First-principles data

Task: estimate the PET-OMat-S (machine-learned potential) result for FeCo2Pd (space group Pmmm).
Answer: G_H 51.78 GPa, VRH-averaged elastic modulus E 139.0 GPa, Poisson's ratio from the Hill-averaged bulk and shear moduli 0.343, speed of sound (longitudinal, polycrystalline) 4.789 km s⁻¹, aggregate shear-wave velocity V_S 2.344 km s⁻¹ and elastic Debye temperature θ_D 339.2 K

Q: What does SevenNet-l3i5 (machine-learned potential) give for InGaAlN3 (space group P3m1)?
A: The G_H is 74.17 GPa, the VRH-averaged elastic modulus E is 191.8 GPa, the second-order elastic constant C11 is 274.9 GPa, the second-order elastic constant C12 is 100.3 GPa, the second-order elastic constant C13 is 79.95 GPa and the second-order elastic constant C33 is 321.4 GPa.

Task: estimate the MACE-MPA-0 (machine-learned potential) result for CuAl (space group Pm-3m) (on the lattice of NiAl).
Answer: G_H 43.78 GPa, VRH-averaged elastic modulus E 121.9 GPa, second-order elastic constant C11 201.1 GPa, second-order elastic constant C12 182.4 GPa, second-order elastic constant C44 105.3 GPa and Poisson's ratio from the Hill-averaged bulk and shear moduli 0.392
Experimentally, unstrained CuAl (C2/m) has a Young's modulus of 155 GPa.

Q: What does PET-OMAD-S+D3(BJ) (machine-learned potential) give for Ag2AlGaS4 (space group I-4)?
A: The G_H is 15.01 GPa, the VRH-averaged elastic modulus E is 42.26 GPa, the second-order elastic constant C11 is 95.74 GPa, the second-order elastic constant C12 is 74.15 GPa, the second-order elastic constant C13 is 66.87 GPa and the second-order elastic constant C33 is 85.87 GPa.

Q: What does PBEsol give for Hg2Zn2S3Se (space group P3m1)?
A: The G_H is 21.51 GPa, the VRH-averaged elastic modulus E is 58.05 GPa, the second-order elastic constant C11 is 89.55 GPa, the second-order elastic constant C12 is 49.85 GPa and the second-order elastic constant C13 is 45.43 GPa.

Task: estimate the SevenNet-l3i5 (machine-learned potential) result for RhNi2Al3 (space group P-3m1).
Answer: G_H 36.96 GPa, VRH-averaged elastic modulus E 103.2 GPa, second-order elastic constant C11 235.7 GPa, second-order elastic constant C12 138.4 GPa, second-order elastic constant C13 119.2 GPa and second-order elastic constant C33 257.4 GPa

Task: estimate the PET-OMat-S+D3(BJ) (machine-learned potential) result for ordered In0.25Ga0.75Te (space group P3m1).
Answer: G_H 16.28 GPa, VRH-averaged elastic modulus E 40.81 GPa, second-order elastic constant C11 65.44 GPa, second-order elastic constant C12 21.43 GPa, second-order elastic constant C13 12.16 GPa and second-order elastic constant C33 37.75 GPa

Task: estimate the PET-OMat-S (machine-learned potential) result for YScN2 (space group P-3m1).
Answer: G_H 128.5 GPa, VRH-averaged elastic modulus E 308.3 GPa, second-order elastic constant C11 342.6 GPa, second-order elastic constant C12 92.44 GPa, second-order elastic constant C13 77.17 GPa and second-order elastic constant C33 359.1 GPa

Q: What does PBE give for Cu2ScAlO4 (space group P-3m1)?
A: The G_H is 54.48 GPa, the VRH-averaged elastic modulus E is 145.4 GPa, the second-order elastic constant C13 is 94.67 GPa, the second-order elastic constant C33 is 434.6 GPa and the second-order elastic constant C44 is 26.75 GPa.

Task: estimate the PET-OMat-S (machine-learned potential) result for HfWN2 (space group P-6m2).
Answer: G_H 140.4 GPa, VRH-averaged elastic modulus E 366.1 GPa, second-order elastic constant C11 479.1 GPa, second-order elastic constant C12 188.0 GPa, second-order elastic constant C13 245.0 GPa and second-order elastic constant C33 489.8 GPa

Q: What does PET-OMat-S (machine-learned potential) give for YIn4N5 (space group I4/mmm)?
A: The G_H is 94.18 GPa, the VRH-averaged elastic modulus E is 235.3 GPa, the second-order elastic constant C11 is 286.8 GPa, the second-order elastic constant C12 is 57.07 GPa, the second-order elastic constant C13 is 115.3 GPa and the second-order elastic constant C33 is 260.2 GPa.

Q: What does PBEsol give for AgBr (space group F-43m)?
A: The G_H is 3.95 GPa, the VRH-averaged elastic modulus E is 11.45 GPa, the second-order elastic constant C11 is 39.22 GPa, the second-order elastic constant C12 is 35.50 GPa and the second-order elastic constant C44 is 6.51 GPa.
Measurements on AgBr (Fm-3m) find a Young's modulus of 25.3 GPa. Measurements on AgBr (rock salt, Fm-3m) find a shear modulus of 8.78 GPa (single crystal, 300 K, Hill average of measured single-crystal constants, ultrasonic pulse).

Task: estimate the PET-OMat-S (machine-learned potential) result for face-centered cubic Pd.
Answer: G_H 36.21 GPa, VRH-averaged elastic modulus E 101.0 GPa, second-order elastic constant C11 178.4 GPa, second-order elastic constant C12 149.6 GPa and second-order elastic constant C44 65.79 GPa
When it is measured, the shear modulus is 44.1 GPa (polycrystal, 293 K), the Young's modulus is 123 GPa (polycrystal, 293 K), the C11 is 227.1 GPa (single crystal, 300 K), the C12 is 176.1 GPa (fcc) and the C44 is 71.73 GPa (single crystal, 300 K).

Task: estimate the PBE result for ordered In0.5Ga0.5Sb (space group P3m1).
Answer: G_H 22.40 GPa, VRH-averaged elastic modulus E 56.41 GPa, second-order elastic constant C11 70.45 GPa, second-order elastic constant C12 26.15 GPa, second-order elastic constant C13 18.21 GPa and second-order elastic constant C33 85.95 GPa

Task: estimate the CHGNet 0.3.0 (machine-learned potential) result for Li2TiMoO6 (space group Pmm2) (remark: doubtful: it relaxed to a cell whose proportions differ from the given one's by over 8%).
Answer: G_H 42.23 GPa, VRH-averaged elastic modulus E 107.8 GPa, Poisson's ratio from the Hill-averaged bulk and shear moduli 0.276, speed of sound (longitudinal, polycrystalline) 6.314 km s⁻¹, aggregate shear-wave velocity V_S 3.510 km s⁻¹ and elastic Debye temperature θ_D 504.3 K

Q: What does PBE+D3(BJ) give for Cd2AsI (space group P3m1) (remark: doubtful: the k-mesh, or the interpolation on it, may be too coarse)?
A: The G_H is 5.27 GPa, the VRH-averaged elastic modulus E is 14.87 GPa, the second-order elastic constant C11 is 51.10 GPa, the second-order elastic constant C12 is 42.50 GPa, the Poisson's ratio from the Hill-averaged bulk and shear moduli is 0.410 and the speed of sound (longitudinal, polycrystalline) is 2.544 km s⁻¹.

Task: estimate the SevenNet-l3i5 (machine-learned potential) result for Ba3ZnP2O (space group P4/mmm).
Answer: G_H 13.68 GPa, VRH-averaged elastic modulus E 36.64 GPa, second-order elastic constant C11 52.29 GPa, second-order elastic constant C12 22.73 GPa, second-order elastic constant C13 24.76 GPa and second-order elastic constant C33 112.9 GPa

Q: What does PET-OMat-S (machine-learned potential) give for Ga4AlAs2Sb3 (space group R3m)?
A: The G_H is 30.16 GPa, the VRH-averaged elastic modulus E is 75.17 GPa, the second-order elastic constant C11 is 93.66 GPa, the second-order elastic constant C12 is 29.59 GPa, the second-order elastic constant C13 is 23.27 GPa and the second-order elastic constant C33 is 104.4 GPa.

Task: estimate the SCAN result for rock-salt KI.
Answer: G_H 6.91 GPa, VRH-averaged elastic modulus E 17.70 GPa, second-order elastic constant C11 33.05 GPa, second-order elastic constant C12 3.55 GPa and second-order elastic constant C44 3.93 GPa
In experiments on it, the shear modulus is 5.9 GPa (298 K, Hill average of single-crystal elastic constants, ultrasonic), the Young's modulus is 15 GPa (polycrystal, 298 K), the C11 is 27.4 GPa (cubic, single crystal, 298 K), the C12 is 4.5 GPa (cubic, single crystal, 300 K) and the C44 is 3.68 GPa (NaCl structure, single crystal, 4.2 K, adiabatic).

Task: estimate the PET-MAD-S 1.6 (machine-learned potential) result for NbSiC2 (space group P63mc).
Answer: G_H 80.17 GPa, VRH-averaged elastic modulus E 211.7 GPa, second-order elastic constant C11 320.9 GPa, second-order elastic constant C12 76.17 GPa, second-order elastic constant C13 173.1 GPa and second-order elastic constant C33 298.5 GPa

Q: What does PET-OMAD-S (machine-learned potential) give for double perovskite Cs2AgInBr6 (space group Fm-3m)?
A: The G_H is 10.21 GPa, the VRH-averaged elastic modulus E is 27.17 GPa, the second-order elastic constant C11 is 44.51 GPa, the second-order elastic constant C12 is 17.96 GPa, the second-order elastic constant C44 is 8.55 GPa and the Poisson's ratio from the Hill-averaged bulk and shear moduli is 0.331.

Task: estimate the PET-OMat-S (machine-learned potential) result for Mn3Ni3AsP2 (space group P-62m) (remark: not the ground state).
Answer: G_H 56.90 GPa, VRH-averaged elastic modulus E 148.6 GPa, second-order elastic constant C11 213.3 GPa, second-order elastic constant C12 79.32 GPa, second-order elastic constant C13 102.8 GPa and second-order elastic constant C33 157.9 GPa

Task: estimate the r²SCAN result for beta-Sn3N4.
Answer: G_H 38.36 GPa, VRH-averaged elastic modulus E 104.5 GPa, second-order elastic constant C11 165.4 GPa, second-order elastic constant C12 112.9 GPa and second-order elastic constant C13 77.96 GPa
In the lab, Sn3N4 (γ, spinel, Fd-3m) shows a shear modulus of 64 GPa (nanoindentation).

Task: estimate the PBE result for zinc-blende InP (space group F-43m).
Answer: G_H 31.76 GPa, VRH-averaged elastic modulus E 81.04 GPa, second-order elastic constant C11 88.09 GPa, second-order elastic constant C12 46.41 GPa and second-order elastic constant C44 42.12 GPa
Experiment gives it a shear modulus of 33 GPa, a Young's modulus of 89 GPa, a C11 of 102.2 GPa (zinc blende, 300 K), a C12 of 57.6 GPa (single crystal, 298 K) and a C44 of 46 GPa (cubic ZnS structure).

Task: estimate the PBEsol result for SnSi7 (space group Pmm2).
Answer: G_H 53.63 GPa, VRH-averaged elastic modulus E 132.8 GPa, Poisson's ratio from the Hill-averaged bulk and shear moduli 0.238, Vickers hardness (empirical model) 8.099 GPa and speed of sound (longitudinal, polycrystalline) 7.163 km s⁻¹

Task: estimate the PET-OMat-S (machine-learned potential) result for Ni4HCl (space group P2/m).
Answer: G_H 30.17 GPa and VRH-averaged elastic modulus E 81.62 GPa

Task: estimate the PET-MAD-S 1.6+D3(BJ) (machine-learned potential) result for Sb2SSeTe (space group R3m).
Answer: G_H 18.16 GPa, VRH-averaged elastic modulus E 45.19 GPa, second-order elastic constant C11 76.88 GPa, second-order elastic constant C12 23.58 GPa, second-order elastic constant C13 18.90 GPa and second-order elastic constant C33 26.89 GPa

Q: What does Stillinger-Weber (force field) give for ordered Hg0.5Zn0.5S (space group P63mc)?
A: The G_H is 28.09 GPa, the VRH-averaged elastic modulus E is 76.07 GPa, the second-order elastic constant C11 is 130.3 GPa, the second-order elastic constant C12 is 67.27 GPa, the second-order elastic constant C13 is 63.83 GPa and the second-order elastic constant C33 is 129.9 GPa.

Task: estimate the PBE result for Sc2AlN3 (space group P-3m1).
Answer: G_H 144.7 GPa, VRH-averaged elastic modulus E 353.6 GPa, second-order elastic constant C11 426.2 GPa, second-order elastic constant C12 119.7 GPa and second-order elastic constant C13 87.38 GPa

Task: estimate the AM05 result for CoTi (space group Pm-3m) (remark: doubtful).
Answer: G_H 46.46 GPa, VRH-averaged elastic modulus E 129.3 GPa, second-order elastic constant C11 232.3 GPa, second-order elastic constant C12 181.9 GPa, second-order elastic constant C44 69.92 GPa and Poisson's ratio from the Hill-averaged bulk and shear moduli 0.392
In the lab, it shows a shear modulus of 54 GPa, a Young's modulus of 143 GPa, a C11 of 203 GPa (rectangular parallelepiped resonance), a C12 of 129 GPa (rectangular parallelepiped resonance) and a C44 of 68 GPa (rectangular parallelepiped resonance).

Task: estimate the PET-OMat-S (machine-learned potential) result for ZrTiGeSi3 (space group C2).
Answer: G_H 87.19 GPa and VRH-averaged elastic modulus E 210.8 GPa

Q: What does SevenNet-0 (machine-learned potential) give for LuVGe4 (space group F222)?
A: The G_H is 25.43 GPa and the VRH-averaged elastic modulus E is 69.63 GPa.